Computed values

According to PBE, spinel CoCr2O4 (Fd-3m) has a magnetic moment of 0.43 μB per atom. Experimentally, CoCr2O4 (Fd-3m) has a saturation moment per atom of 0.0257 μB (spinel).
According to r2SCAN, YFeN2 (Pnma) has a density of 5.89 g/cm³, an energy above competing phases of 26 meV/atom and a cohesive energy of 5.64 eV/atom.
According to r2SCAN+U, perovskite YbVO3 has a volume of 11.0 Å³ per atom. Experimentally, it has a volume of 10.99 Å³/atom (diffraction).
According to r2SCAN+rVV10, CuC4N3 (C2/c) (remark: without LO-TO splitting) has a highest zone-center phonon of 2294 cm⁻¹.
At the r2SCAN level, NaZnScF6 (P42nm) shows a formation energy of -3.43 eV per atom.
According to r2SCAN+U, Rb2MgCrF6 (P4/mbm) has a volume of 14.2 Å³ per atom.
According to r2SCAN, Ti2TaC2 (Fddd) has a formation energy of -0.87 eV per atom.
According to r2SCAN, Au2HgP2 (Cmcm) has a shear modulus of 28 GPa and a Young's modulus of 74 GPa.
At the PBE level, Na2CuP (Cmcm) shows a volume of 20.0 Å³ per atom. As measured, it has a volume of 20.05 Å³/atom (diffraction).
At the r2SCAN level, RbOH (P212121) shows a magnetic moment of 0.00 μB per atom.
According to r2SCAN, Ag3VO4 (P-1) (no spin) has a density of 6.40 g/cm³ and a cohesive energy of 4.31 eV/atom.
According to HSEsol, BaMg5As4 (I-4m2) has a calculated band gap of 1.62 eV.
According to r2SCAN+rVV10, NaCuF4 (Cmc21) has a largest atomic moment of 1.12 μB, a magnetisation of 0.00 T and a lead of parallel spins over the best other order of -228 meV per magnetic atom.
According to r2SCAN+D4, SbNH3Cl7 (P1) (species: HCl, start: crystal) (remark: the crystal is unstable) has a mean energy to give off all its HCl of 0.16 eV per molecule.
At the r2SCAN+rVV10 level, rock-salt LuTe (Fm-3m) shows a formation energy of -1.27 eV per atom.
At the r2SCAN level, Ag2VO4 (Imma) shows a formation energy of -1.35 eV per atom.
According to HSE06, Li9GeAsS (Imm2) has a magnetic moment of 0.00 μB per atom.
According to r2SCAN+U, NaVW2O8 (P2/c) has a largest atomic moment of 1.49 μB, a magnetisation of 0.00 T and a lead of parallel spins over the best other order of -30 meV per magnetic atom.
According to r2SCAN, NbNiSi (Pnma) has a magnetic moment of 0.00 μB per atom.
At the r2SCAN level, Na5Sc3Mo2Te10 (C2/m) shows a magnetic moment of 0.00 μB per atom.
At the HSE06 level, LuY2SbO6 (R3) shows a calculated band gap of 4.23 eV.
According to r2SCAN+U, Rb2FeAuF6 (I4/m) has a magnetic moment of 0.00 μB per atom.
At the r2SCAN level, GaNbO4 (C2/m) shows a volume of 12.4 Å³ per atom. Measurements on GaNbO4 (C2) find a volume of 12.59 Å³/atom (diffraction).
At the r2SCAN level, LaMnFeS4 (P4/nbm) shows a magnetic moment of 0.00 μB per atom.
At the r2SCAN level, LiLaMgIn (F-43m) shows a formation energy of -0.36 eV per atom.
At the r2SCAN level, La2Co2O5 (I-42m) shows a magnetic moment of 0.00 μB per atom.
According to PBE disordered spins, mean field, MnInAs (P4/nmm) (transition: Néel) has a mean-field Néel temperature from disordered spins of 1026 K.
According to r2SCAN+U, Li3Cr2O5 (P1) has a lead of parallel spins over the best other order of -9 meV per magnetic atom.
According to PBE, Ti4Fe3Rh (Im-3m) has a largest atomic moment of 0.38 μB, a magnetisation of 0.05 T, a size of the spin polarisation at Fermi level of 45 % and a lead of parallel spins over the best other order of 2 meV per magnetic atom.
At the PBE level, Zr5SnBi2 (C2/c) shows a volume of 23.6 Å³ per atom.
At the r2SCAN+U level, VH2P3O10 (P21/c) shows a volume of 11.7 Å³ per atom. In the lab, it shows a volume of 11.56 Å³/atom (diffraction).
At the r2SCAN level, Cs4CaCr3Br12 (Im-3) shows a largest atomic moment of 3.59 μB, a magnetisation of 0.22 T and a lead of parallel spins over the best other order of 71 meV per magnetic atom.